First-principles data

AcPd2Al (Cmcm) by DFT-r2SCAN → average volume per atom 24.1 Å3/atom
Sr3SnSe4 (I-43m) by r²SCAN+rVV10 → average volume per atom 29.7 Å3/atom
AcPt2Pb (Pmma) by r²SCAN+rVV10 → average volume per atom 24.2 Å3/atom
CaAl2O(BO3)2 (R-3c) by DFT-r2SCAN → average volume per atom 13.1 Å3/atom
ε-zinc dihydroxide by DFT-r2SCAN → average volume per atom 10.4 Å3/atom; vs experimental value: volume = 10.69 Å³/atom (diffraction)
HfTa2BeB5 (C2) by DFT-r2SCAN → average volume per atom 9.6 Å3/atom
KNa2TaTe4 (I-42m) by r²SCAN+rVV10 → average volume per atom 33.5 Å3/atom
NbRh11 (P-62m) by DFT-PBE → average volume per atom 14.3 Å3/atom